PBE predicts that a (110)-oriented Ru2CoSn surface (space group Fm-3m, #225) (d_slab = 4.4 Å) has a mean NN distance of 2.512 Å, an extent of the slab's atomic coordinates along the surface normal of 3.076 Å and a minimum nearest-neighbour distance of 2.426 Å.

When Fe (Im-3m) is measured, the mean surface energy is 2.1 J/m² (generally measured just below the melting point). EAM (force field) predicts that a (001)-oriented alpha-Fe surface (d_slab = 8.4 Å) has a surface formation energy of 1.79 J/m2.

PBE predicts that NaHg2SI (space group P4/mmm, #123) has a maximum zone-centre vibrational frequency of the computational cell of 245.1 cm-1.

PBE gives a (100)-oriented TiWO5 surface (space group Pmn21, #31) (d_slab = 7.6 Å) an electron affinity (EA) of 4.70 eV.

PBE predicts that a Ge atom occupying an In lattice site in Ag6InSn (space group Pmm2, #25) (site fraction 1/4) has a DOS within ~0.4 eV of EF of 0.308 states/eV per atom.

LDA gives a (100)-oriented AgCuSn surface (space group I4/mmm, #139) (d_slab = 4.1 Å) a DOS within ~0.2 eV of EF of 0.514 states/eV per atom.

MS2 gives HfVB4 (space group Immm, #71) a computed band gap Eg of 0.00 eV.

RPBE predicts that a (11-20)-oriented ordered Mg0.5Hg0.25Zn0.25Te surface (space group R3m, #160) (d_slab = 9.1 Å) has an electron affinity (EA) of 3.48 eV.

In experiments on NiCl2 (R-3m), the ordered moment is 2.11 μB (for Ni). r2SCAN gives CdCl2-type NiCl2 (space group R-3m) a largest single-site spin moment (m_max) of 1.598 μ_B.

r2SCAN predicts that CSi7 (space group Amm2, #38) has a DOS within ~0.4 eV of EF of 0.080 states/eV per atom.

LDA gives a sheet of Ta4MoS10 (space group Cm) (1 layer) a DOS within ~0.2 eV of EF of 0.506 states/eV per atom.

When the (110) surface of InP (F-43m) is measured, the electron affinity is 4.38 eV (single crystal, (110) face, photoelectric threshold minus gap). r2SCAN gives a (110)-oriented InP surface (d_slab = 8.4 Å) an electron affinity (EA) of 3.93 eV.

Experimentally, bulk Si3N4 (γ, spinel, Fd-3m) has a band gap of 5.05 eV (direct). PBE0@PBE gives a (0001)-oriented beta-Si3N4 surface (space group P63/m, #176) (d_slab = 7.3 Å) a computed smallest valence-to-conduction band gap at the same k-point of 4.089 eV.

PBE+D3(BJ) gives the (10-10) surface of CuBi (space group P63/mmc) (3.8 Å film) (remark: doubtful: it includes the strain energy of another functional's geometry) a surface formation energy of 0.83 J/m2.

HSEsol gives Ag3Cr3Se2STe3 (space group Cm, #8) (remark: doubtful: the step to a band edge, which was taken from another method's bands, may not hold here) a computed band gap Eg of 0.22 eV.

RPBE predicts that a thin (11-20)-oriented layer of AgAl3 (about 10 Å thick, with zinc in place of the outermost silver) has a DOS within ~0.2 eV of EF of 0.453 states/eV per atom.

SevenNet-l3i5 (machine-learned potential) predicts that a Si atom occupying a Ga lattice site in GaTe (space group P-3m1, #164) (site fraction 1/18) has a ΔE_sub of 0.87 eV.

PBEsol gives a (11-20)-oriented PbSnSTe surface (space group R3m, #160) (d_slab = 8.6 Å) a surface formation energy of 0.30 J/m2.

optB86b-vdW predicts that a Ge atom occupying a P lattice site (site 2 of 4) in B2Al3P4As (space group R3m, #160) (site fraction 1/16) (remark: doubtful: the moment doesn't fit the electron count, so bands are partly filled on this k-mesh) has a net spin magnetic moment per cell of 0.555 μ_B and a largest single-site spin moment (m_max) of 0.050 μ_B.

PBE predicts that a Mo atom occupying a Ta lattice site in ordered LiTa0.5Nb0.5O3 (space group R3, #146) (site fraction 1/4) has a net spin magnetic moment per cell of 0.998 μ_B.

PBE gives HfTi2N3 (space group R32) (remark: doubtful: it includes the strain energy of another functional's geometry) an E_form of -1.31 eV atom⁻¹.

SevenNet-0+D3(BJ) (machine-learned potential) predicts that MgZr2O5 (space group Cmcm, #63) has a cell volume per atom of 13.7 Å^3/atom.

PBEsol gives a Ta atom occupying a W lattice site in NbWC (space group P3m1, #156) (site fraction 1/9) a cell length a of 3.082 Å, a length of lattice vector c of 4.772 Å, a mean distance between the dopant and its 3 nearest neighbours of 2.149 Å and a change in cell volume per atom of 0.526 %.

Experimentally, Yb (Fm-3m) has a work function of 2.5 eV (thermionic). HSE06 predicts that a (001)-oriented fcc Yb surface (d_slab = 5.4 Å) (remark: doubtful) has a vacuum work function of 2.37 eV.